First-principles data

Calculations on tetragonal Pt<sub>5</sub>GeP (#123) with PET-OMat-S (machine-learned potential) yield a volume per atom of 15.7 Å^3/atom. Calculations on tetragonal intermetallic Ca<sub>5</sub>Pd<sub>4</sub>Au (#123) with PET-OMAD-S (machine-learned potential) yield a volume per atom of 21.2 Å^3/atom. Calculations on triclinic Al<sub>2</sub>Ga<sub>5</sub>InN<sub>4</sub>P<sub>4</sub> (#1) with PBEsol (remark: doubtful: it relaxed to a cell whose proportions differ from the given one's by over 8%) yield a volume per atom of 15.7 Å^3/atom. Calculations on tetragonal Bi<sub>4</sub>ScYbO<sub>8</sub>I<sub>2</sub> (#139) with r2SCAN yield a volume per atom of 18.2 Å^3/atom. Calculations on Co2PtNi8 (C2/m) with PBEsol yield a volume per atom of 10.9 Å^3/atom. Calculations on orthorhombic zirconium copper silicide Zr<sub>2</sub>CuSi<sub>4</sub> (#63) with PBEsol yield a volume per atom of 15.6 Å^3/atom. With HSE06, we obtain for orthorhombic Ag<sub>4</sub>Sr<sub>2</sub>TeS<sub>3</sub> (#38) a volume per atom of 23.2 Å^3/atom. With PBEsol, we obtain for In2GaAl2As5 (C2) a volume per atom of 24.8 Å^3/atom. Calculations on CdAs4 (P21/c) with r2SCAN yield a volume per atom of 24.6 Å^3/atom. With r2SCAN, we obtain for monoclinic AlInPAs (#8) a volume per atom of 24.1 Å^3/atom. With MACE-MPA-0+D3(BJ) (machine-learned potential), we obtain for tetragonal cesium magnesium bromide Cs<sub>2</sub>MgBr<sub>4</sub> (#139) a volume per atom of 36.5 Å^3/atom. Calculations on tetragonal intermetallic Fe<sub>5</sub>PtPdNi<sub>3</sub> (#99) with PET-OMat-S (machine-learned potential) yield a volume per atom of 12.2 Å^3/atom. Calculations on orthorhombic intermetallic LaCuAu<sub>2</sub> (#63) with PET-OMat-S (machine-learned potential) yield a volume per atom of 21.8 Å^3/atom. Calculations on orthorhombic intermetallic LaRh<sub>2</sub>Pt<sub>3</sub> (#65) with SevenNet-0 (machine-learned potential) yield a volume per atom of 18.5 Å^3/atom. Calculations on Sc3RhCu2 (P-3m1) with PBEsol yield a volume per atom of 16.4 Å^3/atom. Calculations on W2TiSiC4 (P3m1) with r2SCAN yield a volume per atom of 12.2 Å^3/atom. Calculations on orthorhombic intermetallic Zr<sub>2</sub>Pd<sub>2</sub>Au (#63) with EAM (force field) yield a volume per atom of 19.2 Å^3/atom. With PET-OMAD-S+D3(BJ) (machine-learned potential), we obtain for orthorhombic GaMg<sub>2</sub>PN<sub>4</sub> (#31) a volume per atom of 10.8 Å^3/atom. Calculations on hexagonal titanium copper telluride Ti<sub>6</sub>CuTe<sub>2</sub> (#189) with PBEsol yield a volume per atom of 17.1 Å^3/atom. Calculations on monoclinic ZrHf<sub>2</sub>Se<sub>4</sub>Te<sub>2</sub> (#8) with rev-vdW-DF2 yield a volume per atom of 26.8 Å^3/atom. Calculations on Al4AsSb3 (P3m1) with HSE06 yield a volume per atom of 27.7 Å^3/atom. Calculations on Fe5Ir4 (I4/mmm) with MACE-MPA-0 (machine-learned potential) (remark: not the ground state) yield a volume per atom of 13.1 Å^3/atom. Calculations on monoclinic Al<sub>2</sub>Ga<sub>3</sub>P<sub>4</sub>Sb (#5) with HSE06 yield a volume per atom of 21.9 Å^3/atom. Calculations on SrZrPt2 (P4/mmm) with PBEsol yield a volume per atom of 21.2 Å^3/atom. With PBEsol, we obtain for monoclinic intermetallic Ni<sub>8</sub>CuAu (#12) (remark: doubtful: it relaxed to a cell whose proportions differ from the given one's by over 8%) a volume per atom of 11.2 Å^3/atom. With PBEsol, we obtain for triclinic lanthanum aluminum gallium oxide La<sub>4</sub>AlGa<sub>3</sub>O<sub>12</sub> (#2) a volume per atom of 11.5 Å^3/atom. Calculations on monoclinic SnGeSi<sub>2</sub>O<sub>8</sub> (#6) with PBEsol yield a volume per atom of 9.3 Å^3/atom. With SG4, we obtain for SnZnGeO₅ (No. 15) a volume per atom of 13.1 Å^3/atom. Calculations on trigonal sodium copper titanium fluoride NaCuTiF<sub>6</sub> (#149) with MS1 yield a volume per atom of 12.4 Å^3/atom. With MACE-MPA-0 (machine-learned potential), we obtain for monoclinic potassium tetrachloroferrate(III) (#14) a volume per atom of 31.5 Å^3/atom. When KFeCl4 (P21) is measured, the volume is 29.37 Å³/atom (293 K, diffraction). With PET-OMat-S (machine-learned potential), we obtain for orthorhombic intermetallic HfNi<sub>3</sub> (#59) a volume per atom of 13.0 Å^3/atom. Calculations on triclinic Al<sub>9</sub>Pt<sub>3</sub>Ir<sub>3</sub>W<sub>8</sub>Mo (#1) with HSE06 (remark: doubtful: the cell isn't fully relaxed) yield a volume per atom of 15.1 Å^3/atom.